{"formula": "tetragonal Rh3Mn2Mg", "sg": "P4/mmm, #123", "xc": "MS1", "N(E) within ~0.2 eV of EF [states/eV per atom]": 0.830, "spin polarisation near the Fermi level [%]": 64.22, "maximum spin magnetic moment on a single atom [μ_B]": 3.689}
{"formula": "hexagonal MoVP2", "sg": "P63/mmc, #194", "xc": "PET-OMat-S (machine-learned potential)", "formation energy [eV per atom]": -0.77}
{"formula": "Ni2SiO4", "sg": "Fd-3m", "case": "+2% biaxial strain in the (001) plane", "xc": "rigid-ion Morse (force field)", "strain energy [meV/atom]": 7.695, "half-trace of the in-plane stress tensor (compression negative) [GPa]": 6.229}
{"formula": "orthorhombic Gd2B3C2", "sg": "Cmmm, #65", "xc": "hybrid DFT (HSE06)", "calculated band gap [eV]": 0.00}
{"formula": "alpha-krypton difluoride", "case": "pressure: 4 GPa", "xc": "vdW-DF2", "electron effective mass [mₑ]": 0.87}
{"formula": "cubic RuNbLiGe", "sg": "F-43m, #216", "xc": "DFT (PBEsol)", "hole effective mass (harmonic mean over directions) [mₑ]": 0.588, "GH [GPa]": 84.17, "Young's modulus (Voigt–Reuss–Hill average) [GPa]": 219.0, "C11 [GPa]": 249.7, "C12 [GPa]": 149.9}
{"formula": "monoclinic Au2I4BrCl", "sg": "Pm, #6", "xc": "DFT (r2SCAN)", "remark": "doubtful", "mean distance to the closest neighbouring atom [Å]": 2.564}
{"formula": "tetragonal Pt3Ir", "sg": "P4/nmm, #129", "xc": "RPA@r2SCAN", "remark": "doubtful: it includes the strain energy of another functional's geometry", "formation energy [eV per atom]": 0.02}
{"formula": "C6H7NO3", "sg": "P21/m", "case": "at 6 GPa", "xc": "r2SCAN+D3(BJ)", "volume per atom [Å3/atom]": 7.3, "observed": "C6H7NO3 (P21/m) at ambient pressure: volume 9.54 Å³/atom (200 K, diffraction)"}
{"formula": "rhombohedral Na2CsP", "sg": "R3m, #160", "xc": "DFT (r2SCAN)", "volume per atom [Å3/atom]": 34.9}
{"formula": "monoclinic CuAg8", "sg": "C2/m, #12", "case": "(100) biaxial strain, ε = +1.5%", "xc": "DFT (r2SCAN)", "first-shell Cu bond distance (max.) [Å]": 3.100, "out-of-plane strain ε⊥ for the (100) orientation [%]": -1.383}
{"formula": "tetragonal Ga5OsU", "sg": "P4/mmm, #123", "case": "(100) biaxial strain, ε = +2%", "xc": "DFT (PBEsol)", "total magnetic moment per atom [Bohr magnetons per atom]": 0.00}
{"formula": "orthorhombic Al3Cu2NiZrSc2", "sg": "Amm2, #38", "case": "(100) biaxial strain, ε = +2.25%", "xc": "DFT-LDA", "N(E) within ~0.2 eV of EF [states/eV per atom]": 0.564}
{"formula": "tetragonal Al2CS", "sg": "I-42d, #122", "xc": "HSEsol", "calculated minimum direct band gap [eV]": 2.419, "hole effective mass (harmonic mean over directions) [mₑ]": 0.495}
{"formula": "Al2Si2P3Br3", "case": "sheet", "xc": "DFT-LDA", "remark": "doubtful", "ionization energy [eV]": 6.28}
{"formula": "Ta3VC4", "sg": "Pm-3m", "xc": "TASK", "N(E) within ~0.2 eV of EF [states/eV per atom]": 0.422}